tetragonal Co$_3$Ni$_4$Al$_7$ (No. 99), Fe$_{\mathrm{Al}}$ defect (site 1 of 7), with 7.14% iron / r²SCAN (remark: doubtful: the cells may be in different spin or electronic states, so their differences needn't come from the stated change) / N(E) within ~0.4 eV of E$_F$ 0.460 states/eV per atom / total magnetic moment per cell 6.934 Bohr magnetons
orthorhombic PtNi$_6$AgAl$_8$ (No. 65), neutral Ni$_{\mathrm{Al}}$ defect (8-fold site), 32-atom supercell, referenced to the pure elements / r²SCAN / formation energy 1.25 eV
trigonal Rh$_2$Au$_3$Zn$_4$ (No. 164), (10$\bar{1}$0) surface, d$_{slab}$ = 11.1 Å / r²SCAN / mean nearest-neighbour distance 2.556 Å / film thickness (nucleus to nucleus) 9.977 Å / shortest nearest-neighbor distance 2.452 Å
avogadrite (KBF4) (Pnma), (100) surface, 8.6 Å film / HSE06 / E$_{surf}$ 0.18 J/m²
triclinic Hf$_3$ZrO (No. 1), neutral V$_{\mathrm{Zr}}$ defect (13-fold site), 30-atom supercell, referenced to the pure elements / MACE-MPA-0 (machine-learned potential) / formation energy 2.54 eV
BaCF (C2/m), N substituting for C, 1 in 8 / r²SCAN / cell parameter a 7.722 Å / lattice parameter b 4.364 Å / lattice parameter c 7.565 Å / avg. dopant–NN distance 1.194 Å / relative change in volume per atom -1.642 %
tetragonal Zr$_2$CoPtCu$_2$Al$_2$ (No. 115) / r²SCAN / cell parameter a 4.378 Å / lattice parameter c 6.303 Å / density ρ 8.490 g/cm^3 / mean nearest-neighbour distance 2.671 Å / average distance between Co and its 8 nearest neighbours 2.659 Å
tetragonal VNi$_{14}$Ge (No. 123), neutral Vac$_{\mathrm{Ni}}$ defect (site 3 of 5), periodic cell with 32 atoms / r2SCAN+rVV10 (remark: doubtful: the average over energy may be far from the value at the Fermi level itself, and can even change the other way) / N(E) within ~0.4 eV of E$_F$ 0.998 states/eV per atom
monoclinic Ca$_2$FePbO$_6$ (No. 14), Li$_{\mathrm{Ca}}$ defect, 1 out of 8 / HSE06 (remark: not the ground state) / calculated largest E$_g$ near the Fermi energy 1.078 eV / calculated energy separation between the highest filled and lowest empty states 1.078 eV / total magnetic moment per cell 15 Bohr magnetons / maximum site-projected spin moment 4.088 Bohr magnetons
monoclinic MgPbSSe (No. 12) / r²SCAN / calculated energy band gap 1.24 eV
tetragonal RbCuCl$_3$ (No. 139) / r²SCAN / volume per atom 24.2 Å^3/atom [expt.: RbCuCl3 (Pbcn): volume 25.63 Å³/atom (diffraction)]
tetragonal K$_3$NiO$_2$ (No. 136), (100) surface, d$_{slab}$ = 6.0 Å / r²SCAN / electron affinity (EA) 1.55 eV
double perovskite strontium cobalt tungstate(100) surface (I4/m, no. 87), 11.0 Å film / GGA-PBEsol (remark: not the ground state) / magnetic moment per atom 0.30 μB/atom
PdNi2Sn4 (C2/m), (001) surface, 5.1 Å film / r2SCAN+rVV10 (remark: doubtful) / N(E) within ~0.2 eV of E$_F$ 0.587 states/eV per atom
rhombohedral BaSrCl$_4$ (No. 166), O$_{\mathrm{Cl}}$ defect (10-fold site), 1 out of 16 / r²SCAN / lattice parameter c 24.34 Å / avg. dopant–NN distance (10 neighbors) 3.323 Å / relative change in volume per atom -1.103 %
Au3In4Sn2 (I-4m2), (100) surface, 7.0 Å film / r²SCAN / mean nearest-neighbour distance 2.823 Å / shortest nearest-neighbor distance 2.752 Å
rhombohedral Ti$_2$Pt$_3$Zn$_2$ (No. 166), (0001) surface, d$_{slab}$ = 6.6 Å / LDA (remark: doubtful: it includes the strain energy of another functional's geometry) / E$_{surf}$ 1.17 J/m²
tetragonal HfZrCSi (No. 123), (110) surface, d$_{slab}$ = 7.5 Å / r²SCAN / E$_{surf}$ 1.05 J/m²
ZrTa2C (Cmmm), (100) surface, 9.6 Å film / SevenNet-l3i5 (machine-learned potential) / E$_{surf}$ 1.44 J/m²
monoclinic TaSn$_3$S$_8$ (No. 12), nanosheet, layer count 2 / rVV10 / N(E) within ~0.2 eV of E$_F$ 0.170 states/eV per atom
Sb2Te3 (P-3m1), sheet, 3 layers / HISS / electron affinity (EA) 4.21 eV
hexagonal YAg$_6$Al$_4$ (No. 187) / HSE06 / N(E) within ~0.4 eV of E$_F$ 0.292 states/eV per atom
monoclinic Ga$_4$N$_2$PAs (No. 8) / LDA (remark: doubtful: it includes the strain energy of another functional's geometry) / formation enthalpy -0.32 eV atom⁻¹
rhombohedral Ni$_2$Sn$_3$ (No. 167) / MACE-MPA-0 (machine-learned potential) / formation enthalpy -0.17 eV atom⁻¹
rhombohedral CaZrP$_2$ (No. 160), (11$\bar{2}$0) surface, d$_{slab}$ = 9.4 Å / r²SCAN (remark: doubtful: the gap is so narrow that the bands may be crossed or inverted) / calculated minimum direct band gap 0.117 eV
monoclinic FeCo$_2$ (No. 12), (001) surface, d$_{slab}$ = 4.0 Å / GGA-PBEsol / magnetic moment per atom 2.11 μB/atom
Ca6FeN5 (P63/mcm), neutral N interstitial, 24-atom cell / mBEEF / N(E) within ~0.4 eV of E$_F$ 0.203 states/eV per atom / spin polarisation of the electronic states near the Fermi level 71.18 % / total magnetic moment per cell 5 Bohr magnetons / maximum site-projected spin moment 2.064 Bohr magnetons
monoclinic Tl$_2$TiCl$_2$Br$_4$ (No. 12), (110) surface, d$_{slab}$ = 11.5 Å / HISS+SOC / ionization potential 7.68 eV
hexagonal PuIr$_3$B$_2$ (No. 191), Pd$_{\mathrm{Ir}}$ defect, 1 out of 18 / GGA-PBEsol / cell parameter a 5.523 Å / lattice parameter c 2.996 Å / avg. dopant–NN distance (4 neighbors) 2.179 Å / relative change in volume per atom 0.129 %
tetragonal Ta$_2$WMo (No. 99) / GGA-PBEsol / volume per atom 16.5 Å^3/atom
CoAlF6 (R-3) / r²SCAN (remark: doubtful: the run may have ended in a false, metastable or unconverged electronic or spin state) / N(E) within ~0.4 eV of E$_F$ 0.346 states/eV per atom / spin polarisation of the electronic states near the Fermi level -100 % / maximum site-projected spin moment 3.229 Bohr magnetons
monoclinic GeBiSbTe₄ (#12), 2D sheet, 2 layers / rev-vdW-DF2 / electron affinity (EA) 4.40 eV